Computed values

Q: What does r²SCAN give for B2 AgZn(100) (Ag termination above Zn)?
A: The work function is 4.17 eV.

Q: What does r²SCAN give for ZrIr<sub>3</sub>B<sub>4</sub>(0001) (P6<sub>3</sub>/m) (a half layer of B termination above ZrIr<sub>3</sub>B<sub>3</sub>)?
A: The work function is 4.74 eV.

Q: What does r²SCAN give for the (100) surface of Ta3S5 (P1) (ending in TaS over S and TaS)?
A: The work function is 4.79 eV.

Q: What does r²SCAN give for Zr<sub>5</sub>Mo(001) (C2/m) (Zr termination above Zr and Mo)?
A: The work function is 3.45 eV.

Q: What does r²SCAN give for the (100) surface of Ni2ZrSn (Fm-3m) (ending in 2 Ni over ZrSn)?
A: The work function is 4.43 eV.

Task: estimate the r²SCAN result for GaTi<sub>8</sub>N<sub>4</sub>(110) (I4/m) (Ti termination above N, Ti and Ti).
Answer: work function 3.34 eV

Q: What does r²SCAN give for Cr<sub>5</sub>Ge<sub>3</sub>(101) (I4/mcm) (a half layer of Cr termination above Cr and Ge)?
A: The work function is 4.15 eV.

Q: What does r²SCAN give for the (010) surface of LaNi4Rh (Cmmm) (ending in LaRh over Ni)?
A: The work function is 3.29 eV.

Q: What does r²SCAN give for BaCu<sub>5</sub>AgP<sub>2</sub>(001) (P4/mmm) (a half layer of Ba termination above P)?
A: The work function is 1.25 eV.

Task: estimate the r²SCAN result for Ca<sub>8</sub>Al<sub>3</sub>(010) (P-1) (a half layer of Ca termination above Ca<sub>2</sub>Al).
Answer: work function 2.79 eV

Task: estimate the r²SCAN result for MnAu<sub>2</sub>(101) (I4/mmm) (a half layer of Au termination above Mn).
Answer: work function 4.36 eV

Q: What does r²SCAN give for Pt<sub>3</sub>Cd(110) (Cmmm) (2 Pt termination above PtCd)?
A: The work function is 5.50 eV.

Task: estimate the r²SCAN result for Sc<sub>3</sub>CuO(001) (Cmcm) (a half layer of O termination above Sc).
Answer: work function 3.22 eV

Task: estimate the r²SCAN result for UNiAl(11-21) (P-62m) (2 Ni termination above 2 U).
Answer: work function 3.29 eV

Task: estimate the r²SCAN result for Mn<sub>5</sub>Ir(001) (Cmmm) (Mn<sub>2</sub>Ir termination above 3 Mn).
Answer: work function 4.30 eV

Q: What does r²SCAN give for A15 trimolybdenum silicide(110) (Pm-3n) (Si termination above Mo)?
A: The work function is 4.64 eV.

Q: What does r²SCAN give for alpha-ThSi2-type calcium disilicide(101) (Ca termination above Si)?
A: The work function is 2.72 eV.

Q: What does r²SCAN give for Hf<sub>5</sub>NiSn<sub>3</sub>(10-10) (P6<sub>3</sub>/mcm) (Sn termination above Hf)?
A: The work function is 4.33 eV.

Task: estimate the r²SCAN result for La<sub>4</sub>ZnIn<sub>3</sub>(100) (P4/mmm) (ZnIn (out of ZnIn<sub>3</sub>) termination above 4 La).
Answer: work function 3.51 eV

Q: What does r²SCAN give for the (0001) surface of Fe6Si (R-3m) (ending in Si over Fe)?
A: The work function is 4.82 eV.

Q: What does r²SCAN give for Ti<sub>6</sub>ZnBi(111) (Pm-3) (Zn termination above 3 Ti)?
A: The work function is 3.71 eV.

Q: What does r²SCAN give for Mg<sub>6</sub>GaGe<sub>2</sub>(011) (Immm) (Mg termination above Ge, Mg, Mg and Ga)?
A: The work function is 4.10 eV.

Task: estimate the r²SCAN result for the (101) facet of Cu<sub>3</sub>Si (tricopper silicide) (I4/mmm) (Cu termination above Cu and Si).
Answer: work function 4.27 eV

Q: What does r²SCAN give for VFeB(10-10) (P-62m) (VFeB termination above Fe)?
A: The work function is 4.69 eV.

Task: estimate the r2SCAN+rVV10 result for Y<sub>3</sub>Se<sub>4</sub>(001) (C2/m) (Se termination above Y).
Answer: work function 3.71 eV

Task: estimate the r²SCAN result for the (10-11) surface of Ba3In2Al3 (P63/mmc) (ending in Ba over In).
Answer: work function 2.73 eV

Q: What does r²SCAN give for the (11-21) facet of Ni<sub>2</sub>P (dinickel phosphide) (P-62m) (2 P termination above 2 Ni)?
A: The work function is 4.97 eV.

Task: estimate the r²SCAN result for Ru<sub>6</sub>AlSi<sub>5</sub>(100) (Immm) (Ru<sub>6</sub>AlSi<sub>5</sub> termination above Ru<sub>6</sub>AlSi<sub>5</sub>).
Answer: work function 4.87 eV

Q: What does r²SCAN give for SrIr<sub>2</sub>B<sub>2</sub>(001) (Fddd) (Ir termination above SrB<sub>2</sub>)?
A: The work function is 3.33 eV.

Q: What does r²SCAN give for the (0001) surface of Ti2GeN (P63/mmc) (ending in Ge over Ti)?
A: The work function is 5.48 eV.

Q: What does r²SCAN give for CaCu<sub>3</sub>O<sub>4</sub>(111) (Pm-3n) (Ca termination above Cu<sub>3</sub>O<sub>4</sub>)?
A: The work function is 3.36 eV.

Task: estimate the r2SCAN+rVV10 result for 4Hc-tantalum diselenide(0001) (Se termination above Ta).
Answer: work function 5.53 eV
Experimentally, TaSe2 (P63/mmc) has a work function of 5.5 eV (film, 4 layers, in-situ ultraviolet photoemission).